Calculated properties

| crystal | symmetry | case | method | remark | result | experiment |
|---|---|---|---|---|---|---|
| Ta₂Zr₃C₅ | R3̄m | point defect Sᵢ | r2SCAN | with one C atom pushed out of its site, with the framework broken | binding energy of one added S atom -4.12 eV | - |
| Ti2Ta4Nb5 | P-1 | (011) surface | r2SCAN | - | work function 4.2 eV | - |
| MoV₇Ca₁₂O₃₂ | P1 | - | r2SCAN | - | formation energy -3.0 eV per atom | - |
| TiCa₄N₄ | P1̄ | - | r²SCAN+rVV10 | - | calculated band gap 1.9 eV | - |
| Sr₂CuB₂O₆ | P2₁/c | - | r²SCAN+U | - | volume 12 Å³ per atom | volume 12.26 Å³/atom (diffraction) |
| Ca2Ga2O2Se3 | Pnma | ion: Mn2+ | r²SCAN+U, scaled to measurement | - | energy of Mn²⁺'s emission from r2SCAN+U 1.88 eV | - |
| In₂Sc₄O₉ | P3̄c1 | - | G₀W₀@r²SCAN, before the exciton | - | calculated band gap by G0W0, before the exciton 5.85 eV | - |
| RuAc₂O₆ | P2₁2₁2₁ | - | r2SCAN | - | density 7.78 g/cm³; energy above competing phases 36 meV/atom; cohesive energy 5.90 eV/atom | - |